DFT results

## monoclinic Cu$_2$Ga$_2$S$_3$Te (C2)
DFT-LDA results
mean atomic volume: 19.9 Å^3/atom

## C6H8O4 (P1), +1.2% biaxial strain in the (010) plane
PET-OMAD-S+D3(BJ) (machine-learned potential) results
mean atomic volume: 8.6 Å^3/atom
lab value: unstrained C6H8O4 (P1): volume = 9.21 Å³/atom (293 K, diffraction)

## rhombohedral Nb$_2$Mn$_3$Co (R$\bar{3}$m)
SCAN results
remark: doubtful: it includes the strain energy of another functional's geometry
ΔH$_f$: 0.01 eV/atom

## NbCo3Zn2 (P4/mmm)
PET-OMat-S (machine-learned potential) results
mean atomic volume: 12.8 Å^3/atom

## orthorhombic TaVPt$_8$ (Cmmm), fixed ZrTaPt$_8$ cell
r2SCAN meta-GGA results
average nearest-neighbor distance ⟨d$_{NN}$⟩: 2.769 Å
mean distance between the vanadium site and the 12 closest atoms: 2.768 Å

## monoclinic RuNi$_2$Cu$_3$ (Pm)
r2SCAN meta-GGA results
ΔH$_f$: 0.12 eV/atom

## MgAg2Zn (P4/mmm)
PET-OMAD-S (machine-learned potential) results
mean atomic volume: 16.3 Å^3/atom
lab value: MgAg2Zn (Fm-3m): volume = 16.78 Å³/atom (diffraction)

## cubic calcium metasilicate perovskite (Pm$\bar{3}$m), uniaxially strained by -1.5% along [001]
PET-OMat-S (machine-learned potential) results
E$_{strained}$ − E$_{unstrained}$: 1.730 meV per atom
uniaxial stress (tension positive): -3.949 GPa

## orthorhombic RuPt (Pmma)
BLYP results
DOS near E$_F$ (about ±0.2 eV): 1.612 states/eV per atom
avg. Fermi velocity v$_F$: 2.926 10⁵ m/s

## orthorhombic Pd$_2$Pt$_2$Cu (Cmcm)
SevenNet-0 (machine-learned potential) results
G$_{VRH}$: 47.34 GPa
polycrystalline Young's modulus (Hill): 130.9 GPa
Poisson's ratio (Voigt–Reuss–Hill average): 0.383
speed of sound (longitudinal, polycrystalline): 4.074 km s⁻¹
polycrystalline transverse sound velocity: 1.778 km s⁻¹
Debye temperature (elastic): 243.6 K

## TiPt2S3Se3 (P3m1), +1.6% biaxial strain in the (0001) plane, other dimensions held
SOGGA results
computed direct gap E$_g$,dir: 0.277 eV

## GaScAl2N4 (I-4m2)
optB86b-vdW results
computed band gap E$_g$: 1.39 eV

## HfFe2B2 (I4/mmm), -0.75% biaxial strain in the (001) plane
DFT (PBEsol) results
net magnetization: 0.00 Bohr magnetons per atom

## monoclinic HfH$_2$Te$_2$ (C2/m)
rev-vdW-DF2 results
lowest ω$_{opt}$(Γ) (< 0 if imaginary): -134.2 1/cm

## orthorhombic Ca$_3$LaSe$_4$ (Cmmm), uniaxially strained by -1.5% along [010]
r2SCAN meta-GGA results
cell length a: 8.500 Å
unit-cell parameter b: 11.79 Å
c-axis lattice parameter: 4.223 Å
density ρ: 4.510 g/cm^3
average nearest-neighbor distance ⟨d$_{NN}$⟩: 2.939 Å
shortest La–X distance (X in the first shell): 2.987 Å

## orthorhombic CrFBr$_2$ (Immm), fixed CrFCl$_2$ cell
DFT-LDA results
computed band gap E$_g$: 0.16 eV

## tetragonal Fe$_6$InSb (P4/mmm), (001) biaxial strain, ε = +2.4%
DFT-LDA results
mean atomic volume: 12.7 Å^3/atom

## Cd2SSe (R-3m), +3% shear strain between [1-100] and [11-20]
HSE12s results
computed band gap E$_g$: 0.62 eV

## tetragonal magnesium acetylide (MgC$_2$) (P4$_2$/mnm)
r2SCAN meta-GGA results
computed band gap E$_g$: 2.88 eV

## Ta2Co2AlAs (Fdd2)
HSE06 hybrid DFT results
cell length a: 5.642 Å
c-axis lattice parameter: 11.34 Å
density ρ: 10.71 g/cm^3
average nearest-neighbor distance ⟨d$_{NN}$⟩: 2.438 Å

## BaPbHgO2I2 (Cm)
r2SCAN meta-GGA results
remark: doubtful: two programs disagree under PBEsol
conduction-band effective mass: 0.82 m0

## SrMg2Ta2O8 (R3m)
HSE06 hybrid DFT results
computed band gap E$_g$: 5.01 eV

## rhombohedral La$_3$Ir$_7$Pd$_2$ (R$\bar{3}$m)
PET-OMat-S (machine-learned potential) results
elastic stiffness c44: 54.05 GPa
Poisson's ratio (Voigt–Reuss–Hill average): 0.339
speed of sound (longitudinal, polycrystalline): 4.197 km s⁻¹
polycrystalline transverse sound velocity: 2.073 km s⁻¹
Debye temperature (elastic): 260.5 K

## alpha-WB (I41/amd), -0.5% biaxial strain in the (110) plane
PET-OMat-S (machine-learned potential) results
mean atomic volume: 10.4 Å^3/atom
lab value: unstrained WB (I41/amd): volume = 10.27 Å³/atom (diffraction)